Within DFT (r2SCAN), a (110)-oriented surface of PtNi2CuAl4 (P4mm, No. 99) (6.2 Å thick film) (remark: doubtful) is found to have a density of states within about 0.2 eV of the Fermi level of 0.459 states/eV per atom. Within HISS, Zr4CrZn3 (P4/mmm) is found to have a density of states within about 0.2 eV of the Fermi level of 0.575 states/eV per atom. A film, in (0001) orientation, of Mg3YCu3 (approximately 9 Å thick, indexed in the ordered unit cell, with Cd on the outermost Mg sites) was studied in DFT (r2SCAN), where its density of states within about 0.2 eV of the Fermi level equals 0.519 states/eV per atom. Within MVS, bct Sn (I4/mmm) is found to have a density of states within about 0.2 eV of the Fermi level of 0.507 states/eV per atom and a mean Fermi velocity of 16.57 10⁵ m/s. alpha-CeC2 was studied in hybrid DFT (HSE06), where its density of states within about 0.2 eV of the Fermi level equals 0.565 states/eV per atom and its mean Fermi velocity equals 3.756 10⁵ m/s. A film, in (0001) orientation, of TiGe2 (thickness ~11 Å, Ta replacing the outermost Ti atoms) was studied in hybrid DFT (HSE06), where its density of states within about 0.2 eV of the Fermi level equals 0.543 states/eV per atom. UCu2P2 (P-3m1, No. 164) was studied in PBEsol+SOC (remark: doubtful: the run may have ended in a false, metastable or unconverged electronic or spin state), where its density of states within about 0.2 eV of the Fermi level equals 2.217 states/eV per atom and its largest spin moment on one atom equals 0.003 μB. In the lab, UCu2P2 (P-3m1) shows an ordered moment of 2 μB (for U). A (110)-oriented surface of Y5CuIn4 (P4/mmm, No. 123) (9.9 Å thick film) was studied in DFT (r2SCAN), where its density of states within about 0.2 eV of the Fermi level equals 0.681 states/eV per atom.